DFT results

Crystal	Symmetry	Case	Method	Remark	Result	observed
SnSi5	C2/m	-	GFN1-xTB (tight binding)	without LO-TO splitting	highest phonon wavenumber at q = 0 (without LO–TO splitting) 474 cm^-1	-
Zr2VRu3Si3	Amm2	+2% (001) biaxial strain	DFT (PBE)	-	magnetic moment per atom 0.14 μB/atom	-
cubic strontium nickel tungstate	Fm-3m	-	DFT (PBE)	doubtful: it includes the strain energy of another functional's geometry	formation energy per atom -2.36 eV per atom	-
Pd2HgCoO4	C2/m	-	MACE-MPA-0 (machine-learned potential)	-	atomic volume 13.5 Å3/atom	-
NaCoHf2F11	C2/m	-	PBE+U	-	magnetic moment per atom 0.20 μB/atom	-
yttrium trichloride (YCl3)	-	2D slab	DFT (PBEsol)	-	lowest optical phonon frequency at Γ (imaginary shown as negative) 50.68 cm^-1	-
Sn2Sb2O7	P21/c	-	DFT (PBE)	-	hole effective mass (harmonic mean over directions) 2.848 m₀	-
GaScBN3	Amm2	using the GaAlBN3 cell parameters	hybrid DFT (HSE06)	-	theoretical minimum direct band gap 2.308 eV	-
yttrium orthotantalate (YTaO4)	Cmmm	-	DFT (PBE)	without LO-TO splitting	highest phonon wavenumber at q = 0 (without LO–TO splitting) 782 cm^-1	YTaO4 (C2/c): highest zone-centre phonon 825 cm⁻¹ (powder, Raman at room temperature)
PtPd3Ge2Si2	Pm	-	PET-MAD-S 1.6 (machine-learned potential)	-	formation energy per atom -0.49 eV per atom	-
Re2AuGa	P4/mmm	-	revPBE	-	formation energy per atom 0.52 eV per atom	-
ordered Mg0.5Zn0.5Se	P3m1	-	DFT (PBEsol)	-	hole effective mass (harmonic mean over directions) 0.338 m₀; shear modulus (VRH average) 19.23 GPa; E_Hill 51.69 GPa; C11 82.38 GPa; C12 43.38 GPa	-
ordered W0.75Mo0.25O3	Pmm2	-0.8% (001) biaxial strain	DFT (PBE)	-	theoretical minimum direct band gap 0.286 eV	-
CdSnGe2O7	C2	-1% uniaxial strain along [100]	DFT (r2SCAN)	-	atomic volume 12.9 Å3/atom	-
Au4InBi	R3	uniaxial strain ε = -1.5% along [0001]	DFT (PBEsol)	-	stress along the uniaxial loading direction (positive for tension) -0.790 GPa	-
VWN2	R-3m	-	DFT (PBE)	doubtful	atomic volume 9.6 Å3/atom	-
Al2PAs	R3m	-	DFT (PBE)	-	theoretical band gap 1.41 eV	-
manganese monoarsenide (MnAs)	P6_3/mmc	using the MnSb cell parameters	DFT (PBEsol)	-	density of states N(E) averaged over approximately E_F ± 0.2 eV 0.511 states/eV per atom; Fermi-surface average of v_F 4.643 10⁵ m/s; DOS spin polarization near E_F 8.85 %; maximum site-projected spin moment 3.552 μB	unstrained MnAs (NiAs type, P63/mmc): ordered moment 2.7 μB (powder, for Mn, 293 K, magnetic form factor extrapolated to zero scattering vector, neutron diffraction)
gallium mononitride (GaN)	-	-1% (0001) biaxial strain	DFT (PBEsol)	-	strain energy 3.200 meV atom⁻¹; average in-plane stress (tensile positive) -4.454 GPa	-
ordered ZnS0.5Se0.5	P3m1	-1% (0001) biaxial strain	DFT (PBEsol)	-	cell parameter a 3.840 Å; c 25.59 Å; density 4.915 g/cm^3; mean NN distance 2.349 Å; min. S–1NN distance 2.308 Å; distance from sulfur to the furthest atom in its first coordination sphere 2.339 Å	-
BaSrNiAsO6	F-43m	+3% uniaxial strain along [001]	DFT (LDA)	doubtful	density of states N(E) averaged over approximately E_F ± 0.2 eV 0.519 states/eV per atom	-
ordered GaAs0.8Sb0.2	Cm	-	DFT (PBEsol)	-	formation energy per atom -0.26 eV per atom	-
rutile GeO2	P42/mnm	+1% uniaxial strain along [001]	DFT (LDA)	-	lowest optical phonon frequency at Γ (imaginary shown as negative) 148.1 cm^-1	-
ZnSiN2	R3m	-0.75% uniaxial strain along [11-20]	DFT (PBEsol)	-	cell parameter a 3.059 Å; c 15.51 Å; density 4.839 g/cm^3; mean NN distance 1.776 Å; min. N–1NN distance 1.653 Å; distance from nitrogen to the furthest atom in its first coordination sphere 2.092 Å	-
cubic caesium lead bromide	Pm-3m	-	LAK	-	atomic volume 42.8 Å3/atom	volume 40.45 Å³/atom (diffraction)
Li8TiO6	P6_3cm	-	DFT (r2SCAN)	-	shear modulus (VRH average) 52.83 GPa; E_Hill 129.6 GPa; C11 144.1 GPa; C12 50.90 GPa; C13 46.51 GPa	-
ordered Hf0.5Zr0.5Ge	P4/mmm	-	SevenNet-0 (machine-learned potential)	-	shear modulus (VRH average) 30.96 GPa; E_Hill 84.65 GPa; C11 147.0 GPa; C12 122.9 GPa; C13 46.78 GPa; C33 228.1 GPa	-
ordered Ge0.125Si0.875	Pm	uniaxial strain ε = -1.2% along [001]	DFT (r2SCAN)	-	lowest optical phonon frequency at Γ (imaginary shown as negative) 90.59 cm^-1	-
Ba2BiTaO6	R-3	-1.6% (0001) biaxial strain	DFT (PBEsol)	-	hole effective mass (harmonic mean over directions) 0.399 m₀; average in-plane stress (tensile positive) -3.636 GPa	-
TiSn3O8	Immm	uniaxial strain ε = -1.5% along [100]	DFT (PBE)	-	cell parameter a 6.259 Å; cell parameter along the b axis 6.793 Å; c 6.805 Å; density 6.107 g/cm^3; mean NN distance 2.019 Å; min. Ti–1NN distance 1.970 Å	-
Nb8C3N5	Amm2	uniaxial [010] strain of +2.25%, laterally clamped	DFT (LDA)	-	density of states N(E) averaged over approximately E_F ± 0.4 eV 0.434 states/eV per atom	-
ordered InAs0.5Sb0.5	R-3m	-	PET-OMat-S (machine-learned potential)	-	formation energy per atom 0.00 eV per atom	-